Computed values

Crystal & Symmetry & Case & observed & Method & Result \\
\hline
H4P3O3Cl7 & P1 & - & - & r2SCAN+rVV10 & theoretical band gap 2.62 eV \\
tetragonal Ce2CoCu3Si4 & P42/nnm & - & - & r²SCAN & energy of formation -0.61 eV/atom \\
monoclinic NaPS3 & P21/m & - & - & PBE & volume 25.4 Å³/atom \\
LiMgP & P-43m & - & - & HSEsol & net moment 0.00 μB/atom \\
ThCr2Si2-type LaCo2Si2 & - & - & - & r²SCAN & density 6.48 g/cm³; cohesive energy 5.19 eV/atom; states at Fermi level 0.531 per eV per atom \\
tetragonal La2Mn7O10 & I-4m2 & - & - & r2SCAN+U & density 5.14 g/cm³; energy above competing phases 110 meV/atom \\
rhombohedral CsAsF6 & R-3 & - & - & HSE06 & theoretical band gap 8.32 eV \\
tetragonal Eu2O2(SO4) & I-42m & - & - & the Hubbard-I limit (on PBEsol, with multiplets scaled to measurement) & charge-transfer energy from the filled bands to the 4f shell 3.2 eV; valence of the lanthanide in the Hubbard-I limit 3 \\
tetragonal TiTc2O6 & P42/mnm & - & - & r²SCAN & density 5.77 g/cm³; energy above competing phases 6 meV/atom; cohesive energy 6.02 eV/atom \\
tetragonal CsLiPt & P4/nmm & - & - & r²SCAN & volume 27.0 Å³/atom \\
tetragonal ordered Hg0.75Cd0.25Se & I-42m & - & - & r2SCAN+rVV10 & shear modulus 13 GPa; Young's modulus 35 GPa \\
PbPtCl6 & R-3 & - & - & r2SCAN+rVV10 & volume 25.1 Å³/atom \\
TlCrCl3 & Cc & - & - & r2SCAN+U & largest altermagnetic splitting 0.20 eV; mean altermagnetic splitting 0.064 eV; lead of the best altermagnetic order over the best other 12.9 meV per magnetic atom \\
YGeNbO6 & P312 & - & - & r²SCAN & bulk modulus 170 GPa \\
hexagonal HfMn6Ge6 & P6/mmm & - & - & r²SCAN & volume 14.0 Å³/atom \\
orthorhombic LiCaN & Pnma & - & - & r2SCAN+rVV10 & shear modulus 44 GPa; Young's modulus 110 GPa \\
trigonal AlP3O9 & P-3c1 & - & volume 12.20 Å³/atom (293 K, diffraction) & r2SCAN+rVV10 & volume 12.2 Å³/atom \\
tetragonal BeFeF4 & I41/amd & - & - & r²SCAN & density 3.77 g/cm³; energy above competing phases 49 meV/atom; cohesive energy 4.88 eV/atom \\
hexagonal V3O7 & P63/m & - & - & PBE+U & volume 16.1 Å³/atom \\
hollandite-type MnO2 & - & - & - & r2SCAN+U & largest altermagnetic splitting 0.30 eV; mean altermagnetic splitting 0.056 eV; lead of the best altermagnetic order over the best other 8.9 meV per magnetic atom \\
orthorhombic HgBO2 & Cmce & - & - & r2SCAN+rVV10 & volume 13.0 Å³/atom \\
cubic La2MgAl & Fm-3m & - & - & r²SCAN & theoretical band gap 0.00 eV \\
Ag3NbSe4 & P-43m & - & - & r2SCAN+rVV10 & lesser of the donor's d share of the valence edge and the acceptor's d share of the conduction edge 24 % \\
rhombohedral CsAg3S2 & R-3m & - & - & HSEsol & net moment 0.00 μB/atom \\
tetragonal LaNiSb2 & P4/nmm & - & - & r²SCAN & bulk modulus 73 GPa \\
orthorhombic NaBaVO4 & Cmcm & - & - & r²SCAN & volume 16.0 Å³/atom \\
rhombohedral NbVCl6 & R-3 & - & - & r2SCAN+U & volume 23.1 Å³/atom \\
monoclinic NbTcO4 & Pc & - & - & r²SCAN & energy of formation -2.31 eV/atom \\
CsUOCl4 & P4/m & - & - & r²SCAN & largest atomic moment 0.92 μB; magnetisation 0.00 T; lead of parallel spins over the best other order -8 meV per magnetic atom \\
ReGa2Ge & P21/c & no spin & - & PBE & energy of formation -0.10 eV/atom \\
tetragonal CsTlO2 & I-42d & - & - & r2SCAN+rVV10 & energy of formation -1.13 eV/atom \\
orthorhombic Nb3O6N & Imm2 & - & - & r²SCAN & volume 13.6 Å³/atom \\